Simulation summary

crystal & symmetry & system & measured & functional & remark & result \\
\hline
GaS$_3$Sc & P3m1, No. 156 & 2D sheet, 1-layer & - & GGA-PBE & doubtful & electron affinity 5.9 eV \\
PbCdSSe & R3m & (11-20) surface, 8.3 Å film & - & GGA-PBE & - & mean distance to the nearest neighbour 2.615 Å; distance between the film's outermost nuclei 7.217 Å; shortest distance between two atoms 2.525 Å \\
shcherbinaite (vanadium pentoxide) & - & neutral vanadium monovacancy, simulation box of 28 atoms & - & PBE+D3(BJ) & - & net spin moment of the cell 3.003 μB \\
AlInN$_2$ (11$\bar{2}$0) surface & P3m1, No. 156 & 6.6 Å thin film & - & PET-MAD-S 1.6 (machine-learned potential) & - & surface energy 1.6 J/m2 \\
Al2Cu & P-3m1 & (10-10) surface, 12.3 Å film & - & GGA-PBEsol & - & surface energy 1.3 J/m2 \\
HfN$_3$Zr$_2$ & P$\bar{3}$m1, No. 164 & neutral N monovacancy (next to 6 Zr), simulation box of 24 atoms & - & GGA-PBEsol & doubtful & density of states within about 0.4 eV of the Fermi level 0.331 states/eV per atom \\
platinum diantimonide (10$\bar{1}$0) surface & P$\bar{3}$m1, No. 164 & 6.9 Å thin film & - & optB88-vdW & doubtful: it includes the strain energy of another functional's geometry & surface energy 0.8 J/m2 \\
BiI$_2$SbSe$_2$ & Pmn2$_1$, No. 31 & P on the Se site (next to 1 Bi and 2 Sb), 1-in-8 replacement & - & PET-OMat-S+D3(BJ) (machine-learned potential) & - & substitution energy 1.3 eV \\
C$_4$Ge$_2$Si$_5$Sn & P3m1, No. 156 & neutral Si-on-Ge antisite (3-fold site), vs. pure elements, 36 atoms/cell & - & GGA-PBE & - & formation energy -0.3 eV \\
2H-cadmium iodide & - & 2D sheet, 1-layer & - & PBEsol+D3(BJ) & - & electron affinity 3.7 eV \\
Ge9Si & Cm & neutral Si-on-Ge antisite (site 2 of 9), 30-atom cell & - & HSE & - & theoretical widest gap near the Fermi level 1.046 eV; theoretical gap between filled and empty levels 1.046 eV \\
AuMgY & P$\bar{6}$2m, No. 189 & - & - & r²SCAN & - & density 7.744 g/cm³; mean distance to the nearest neighbour 2.870 Å; lattice constant a 7.222 Å; lattice constant c 4.418 Å; mean distance from Au to its 6 nearest neighbours 2.920 Å \\
Na6Cl5I & Cmmm & neutral Na vacancy (site 1 of 4), 24-atom cell & - & HSE & - & theoretical widest gap near the Fermi level 5.197 eV; theoretical gap between filled and empty levels 0.000 eV; net spin moment of the cell 1 μB; largest spin moment on one atom 0.246 μB \\
osbornite (titanium nitride) & - & (110) slab, 7.4 Å thin film & - & revPBE & - & surface energy 2.7 J/m2 \\
BaHfO$_6$SrTi & Pmmm, No. 47 & - & - & GGA-PBEsol & - & hole mass (harmonic mean over directions) 1.182 m_e; shear modulus (Hill average) 108.3 GPa; Young's modulus (Hill average) 270.0 GPa; Poisson's ratio (Hill average) 0.246; longitudinal speed of sound in a polycrystal 6.818 km/s; transverse speed of sound in a polycrystal 3.957 km/s \\
NiRu3Si8 & Pm-3m & - & - & optB88-vdW & - & formation energy -0.2 eV/atom \\
WMo3S8 & Pmm2 & neutral W-on-Mo antisite (site 3 of 3), 24-atom cell, from the pure elements & - & optB88-vdW & doubtful: it includes the strain energy of another functional's geometry & formation energy 0.1 eV \\
As$_3$Ga$_2$In$_4$P$_3$ & Cm, No. 8 & - & - & GGA-PBEsol & - & volume 25 Å³/atom \\
ferroelectric lithium niobate & R3c, No. 161 & - & volume 10.55 Å³/atom (diffraction) & r²SCAN & - & volume 11 Å³/atom \\
CdInAlO4 & R3m & (11-20) surface, 6.7 Å film & - & HSE & - & theoretical smallest direct gap 2.711 eV \\
Ti4TaSiGe6 & P2 & - & - & BLYP & - & formation energy -0.1 eV/atom \\
Ac & Fm-3m & Cs substituting for Ac, 12.5% Cs & - & GGA-PBEsol & - & density of states within about 0.4 eV of the Fermi level 1.536 states/eV per atom \\
CuHfSb$_3$Ti & Pmm2, No. 25 & neutral H interstitial defect, simulation box of 24 atoms & - & LDA & - & density of states within about 0.4 eV of the Fermi level 0.554 states/eV per atom \\
Al$_2$Ga$_2$PSb$_3$ & P3m1, No. 156 & - & - & GGA-PBEsol & - & formation energy -0.2 eV/atom \\